Computed values

| Compound | Space group | System | Theory | Mean atomic volume [Å³/atom] | experiment |
|---|---|---|---|---|---|
| ordered Si0.5Ge0.3Sn0.2 | No. 160 | - | PBE | 24 | - |
| monoclinic LiVO3 | C2/c | -3% uniaxial strain along [001] | PET-MAD-S 1.6 (machine-learned potential) | 12 | - |
| AlMnVC | No. 156 | P3m1 ordering, 17% unlike pairs | MACE-MPA-0 (machine-learned potential) | 11 | - |
| MgGe2HfO5 | P3m1 | at 0.5 GPa | r²SCAN+rVV10 | 15 | - |
| NbSiC2 | No. 156 | - | PET-OMAD-S (machine-learned potential) | 12 | - |
| monoclinic HfO2 | - | - | PET-OMAD-S (machine-learned potential) | 11 | volume 11.53 Å³/atom (diffraction) |
| TaAlO4 | No. 119 | - | LDA | 11 | TaAlO4 (C2/m): volume 11.73 Å³/atom (diffraction) |
| SrAl2HfO6 | R32 | - | SevenNet-0 (machine-learned potential) | 10 | - |
| InAuI4 | No. 12 | pressure: 2 GPa | PBE+D3(BJ) | 32 | - |
| GePb3C3Sn | No. 6 | - | PBE | 23 | - |
| InCuO3 | No. 160 | uniaxial strain ε = -0.8% along [0001] | PBEsol | 11 | - |
| ordered W0.5Mo0.5S2 | No. 187 | - | rev-vdW-DF2 | 18 | - |